Calculated properties

With DFT-PBEsol, we obtain for orthorhombic BaSrZrSnO6 (Pmmm) a one-third of the trace of the high-frequency dielectric tensor of 4.531 and a mean long-wavelength refractive index of 2.129.
Measurements on BeTe (F-43m) find an electronic permittivity of 6.9 and a refractive index of 2.65 (at 589 nm). With PBE+D3(BJ), we obtain for B3 BeTe a one-third of the trace of the high-frequency dielectric tensor of 7.540, a mean long-wavelength refractive index of 2.746 and a birefringence n_∥ − n_⊥ relative to the optic axis of 0.000.
With DFT-r2SCAN, we obtain for tetragonal AcOCl (P4/nmm) a one-third of the trace of the high-frequency dielectric tensor of 3.770, a mean long-wavelength refractive index of 1.942 and a birefringence n_∥ − n_⊥ relative to the optic axis of -0.036.
Calculations on trigonal Li3Cl2Br (P3m1) with DFT (LDA) yield a one-third of the trace of the high-frequency dielectric tensor of 2.628.
Calculations on Be4SeS3 (P-43m) with DFT-r2SCAN yield a one-third of the trace of the high-frequency dielectric tensor of 5.106, a mean long-wavelength refractive index of 2.260 and a birefringence n_∥ − n_⊥ relative to the optic axis of 0.000.
With DFT-PBEsol, we obtain for Li2TaNbO6 (R3) a one-third of the trace of the high-frequency dielectric tensor of 5.314, a mean long-wavelength refractive index of 2.305 and a birefringence n_∥ − n_⊥ relative to the optic axis of -0.002.
Calculations on Zn4Se3S (P-43m) with DFT-PBEsol yield a one-third of the trace of the high-frequency dielectric tensor of 7.108, a mean long-wavelength refractive index of 2.666 and a birefringence n_∥ − n_⊥ relative to the optic axis of 0.000.
Calculations on rhombohedral K2RbAu3Sb2 (R3m) with DFT-PBEsol (remark: doubtful) yield a one-third of the trace of the high-frequency dielectric tensor of 10.52 and a mean long-wavelength refractive index of 3.244.